Calculated properties

| Crystal | Symmetry | Case | experiment | Theory | Remark | Result |
|---|---|---|---|---|---|---|
| LaLuK2F8 | P4/mmm | 1 + 1 superlattice | - | DFT-HSE06 | - | 50th-percentile optical transition energy 15.14 eV |
| Ga2AlInPAs3 | Pm | superlattice, 3/3 stacking | - | DFT-r2SCAN | - | volume per atom 23.4 Å3/atom |
| CuIn2AsS2 | I-4m2 | - | - | r2SCAN+D3(BJ) | - | volume per atom 23.2 Å3/atom |
| Ag2AlGaS4 | P3m1 | superlattice, 1/1 stacking | - | DFT-r2SCAN | - | volume per atom 18.6 Å3/atom |
| VAgAu | Cm | 1 + 1 superlattice | - | DFT-r2SCAN | - | density of states within about 0.4 eV of the Fermi energy 0.556 states/eV per atom |
| MnCoSi | Pnma | - | ordered moment 2.6 μB (for Mn, 4.2 K, neutron diffraction) | optB88-vdW | - | density of states within about 0.4 eV of the Fermi energy 0.772 states/eV per atom; spin polarization near EF -15.52 %; maximum local spin moment 2.655 μ_B |
| CuPtAl3 | P2/c | 2 + 2 superlattice | - | r2SCAN+SOC | doubtful: the k-mesh, or the interpolation on it, may be too coarse | density of states within about 0.4 eV of the Fermi energy 0.175 states/eV per atom |
| SrAgBiS3 | P21/m | - | - | GW (G0W0@r2SCAN) | - | calculated band gap Eg 1.88 eV |
| CdZn2BiSb | P3m1 | superlattice, 1/1 stacking | - | DFT-PBEsol | - | density of states within about 0.4 eV of the Fermi energy 0.321 states/eV per atom |
| ZnHgAs2P2 | C2 | superlattice, 1/1 stacking | - | PET-OMAD-S (machine-learned potential) | - | B0 49 GPa |
| NiCuSn4 | P4/mmm | - | - | DFT-r2SCAN | - | formation energy from the elements -0.02 eV per atom |
| SrCaO2 | R-3m | 1 + 1 superlattice | - | DFT-r2SCAN | - | volume per atom 15.5 Å3/atom |
| HfTiV6 | P21/m | superlattice, 2/2 stacking | - | DFT-r2SCAN | - | mass density 7.426 g/cc; mean nearest-neighbour distance 2.582 Å; lattice parameter a 6.066 Å; cell length b 3.051 Å; unit cell dimension c 12.86 Å; angle between the a and c axes of the conventional cell 92.00 deg |
| γ-molybdenum monocarbide | - | - | - | rSCAN | - | density of states within about 0.4 eV of the Fermi energy 0.217 states/eV per atom |
| AgCuAuInBi2 | Pm | 2 + 2 superlattice | - | DFT-PBEsol | - | volume per atom 23.2 Å3/atom |
| TiNbIr2SiGe | P-6m2 | superlattice, 2/2 stacking | - | PET-OMat-S (machine-learned potential) | doubtful: the cell's symmetry or starting geometry may have kept it from a lower structure | formation energy from the elements -0.71 eV per atom |